| Compound | Symmetry | Case | Functional | Remark | Result | expt. |
|---|---|---|---|---|---|---|
| HfZrGe2O8 | I-4 | - | LAK | - | electron band mass 1.03 m0 | - |
| monoclinic ordered Si0.5Ge0.5 | No. 8 | (001) in-plane biaxial strain of -0.8% | Tersoff (force field) | - | strain-induced change in total energy 1.718 meV/atom; average in-plane stress (tensile positive) -1.638 GPa | - |
| Ga5As4Sb | Cm | +3% uniaxial strain along [010] | DFT (PBEsol) | - | distance from Sb to its farthest first-shell neighbor 2.626 Å; mean lateral strain ε_lat -0.697 % | - |
| hexagonal AlBN2 | No. 187 | - | vdW-DF-cx | - | calculated direct gap E_g,dir 2.052 eV | - |
| orthorhombic zinc germanium nitride | - | (010) in-plane biaxial strain of -2.4% | DFT (PBE) | - | lattice parameter a 5.378 Å; lattice parameter b 6.611 Å; cell length c 5.123 Å; calculated density 6.054 g cm⁻³; mean nearest-neighbour (NN) spacing 1.904 Å; smallest first-neighbour distance of nitrogen 1.861 Å | ZnGeN2 (ordered orthorhombic, wurtzite-derived, Pna21): a = 6.44, b = 5.467, c = 5.191 Å (Pna21 setting, x-ray diffraction, on the paper's own axes) |
| monoclinic Sn2Ge2SeS2Te | No. 6 | -1.6% [001] uniaxial strain | rev-vdW-DF2 | - | average volume per atom 25.7 Å^3/atom | - |
| orthorhombic perovskite calcium titanium oxide | - | -0.5% [001] uniaxial strain | WC | - | strain-induced change in total energy 0.263 meV/atom; σ (uniaxial, tension positive) -1.232 GPa | - |
| AlIn2GaN2As2 | P2 | -1.6% uniaxial strain along [010] | DFT (PBE) | - | lattice parameter a 5.339 Å; lattice parameter b 5.265 Å; cell length c 5.433 Å; calculated density 5.483 g cm⁻³; mean nearest-neighbour (NN) spacing 2.181 Å; smallest first-neighbour distance of indium 2.327 Å | - |
| tetragonal Li2TaSbO6 | No. 83 | - | SevenNet-l3i5 (machine-learned potential) | - | average volume per atom 11.5 Å^3/atom | - |
| tetragonal ordered ZnSe0.5Te0.5 | No. 115 | - | HSE06@PBE | - | calculated direct gap E_g,dir 1.878 eV | ZnSe0.5Te0.5 (alloy, F-43m): band gap = 2.12 eV |
| PbSrHfSnO6 | Pmmm | - | SCAN | doubtful | directional harmonic mean hole mass ⟨1/m_h*⟩⁻¹ 1.552 m0 | - |
| orthorhombic silicon dioxide | No. 46 | (001) in-plane biaxial strain of +1.6% | DFT (PBEsol) | - | electron band mass 0.61 m0 | SiO2 (amorphous): electron mass = 0.5 m_e (film, tunnelling effective mass, thermally grown thin oxide, Fowler-Nordheim tunnelling) |
| BaSr2Hf3O9 | P4/mmm | - | mBJ | - | electron band mass 0.56 m0 | - |
| tetragonal Sr2PbTiO6 | No. 123 | - | SevenNet-0 (machine-learned potential) | - | average volume per atom 14.0 Å^3/atom | - |
| Cu3Au-type MnPt3 | - | - | PW91 | - | near-E_F spin polarization 26.85 %; maximum spin magnetic moment on a single atom 3.767 Bohr magnetons | ordered moment = 3.6 μB (Cu3Au type, for Mn, 77 K, atomically ordered) |
| monoclinic sodium ferrite | No. 12 | (001) in-plane biaxial strain of -1.5% | LAK | - | net spin moment 0.00 μB/atom | unstrained NaFeO2 (R-3m): saturation moment per atom = 1.25 μB (in a saturating field, pulsed-field magnetization to 25 T) |
| tetragonal HfNbC2 | No. 123 | - | r2SCAN meta-GGA | - | N(E) within ~0.2 eV of E_F 0.281 states/eV per atom; avg. Fermi velocity v_F 7.519 10⁵ m/s; Voigt–Reuss–Hill shear modulus 204.7 GPa; VRH Young's modulus 493.1 GPa; stiffness matrix element C11 540.2 GPa; stiffness matrix element C12 165.1 GPa | - |
| orthorhombic germanium monosulfide | - | - | r²SCAN+rVV10 | - | average volume per atom 21.2 Å^3/atom | volume = 20.48 Å³/atom (diffraction) |
| Nb3WS4Se4 | - | free-standing 2D crystal, ε_yy = +3%, other strain components zero, y in-plane and ⊥ shortest lattice vector | GFN1-xTB (tight binding) | - | N(E) within ~0.2 eV of E_F 0.907 states/eV per atom; strain-induced change in total energy 5.543 meV/atom; σ_2D (uniaxial, tensile positive) 1.663 N/m | - |
| Au2V3S6Te | P-62m | - | DFT-LDA | - | enthalpy of formation -0.87 eV/atom | - |
| orthorhombic RuCo2PtAl4 | No. 65 | (001) in-plane biaxial strain of -0.5% | SevenNet-0 (machine-learned potential) | - | strain-induced change in total energy 0.344 meV/atom; average in-plane stress (tensile positive) -0.846 GPa | - |
| rhombohedral ordered Mg0.2Zn0.8Se | No. 160 | - | DFT (PBE) | - | electron band mass 0.11 m0 | - |
| trigonal Al3Nb3C4 | No. 156 | at 5 GPa | DFT (PBEsol) | - | calculated band gap 0.00 eV | - |
| brunogeierite (iron orthogermanate) | - | keeping the Co2GeO4 lattice | r2SCAN meta-GGA | - | mean nearest-neighbour (NN) spacing 1.855 Å; average Fe-site bond length (6 nearest neighbors) 2.084 Å | - |
| trigonal In3GaSe3S | No. 156 | - | PET-OMat-S+D3(BJ) (machine-learned potential) | without LO-TO splitting | highest phonon wavenumber at q = 0 (without LO–TO splitting) 272 1/cm | - |
| Hf4VCN4 | R3m | - | SevenNet-l3i5 (machine-learned potential) | - | enthalpy of formation -1.47 eV/atom | - |
| trigonal SnPt2Se6 | No. 164 | (0001) in-plane biaxial strain of +3% | r²SCAN+D3(BJ) | - | average volume per atom 22.9 Å^3/atom | - |
| orthorhombic PtNiSi2 | No. 31 | - | DFT (PBEsol) | doubtful: it includes the strain energy of another functional's geometry | enthalpy of formation -0.63 eV/atom | - |
| tetragonal PbSi4C5 | No. 119 | - | r²SCAN0 | - | calculated band gap 2.59 eV | - |
| monoclinic W3MoSe6Te2 | No. 6 | (001) in-plane biaxial strain of -0.8% | PBE+D3(BJ) | - | distance from Se to its farthest first-shell neighbor 2.541 Å; strain perpendicular to the (001) plane 0.346 % | - |
| trigonal BaSr2O3 | No. 164 | - | SevenNet-l3i5 (machine-learned potential) | - | incompressibility 78 GPa | - |
| ScPb2TaO6 | Amm2 | +2% biaxial strain in the (001) plane, other dimensions held | HSE03 | - | calculated band gap 3.72 eV | - |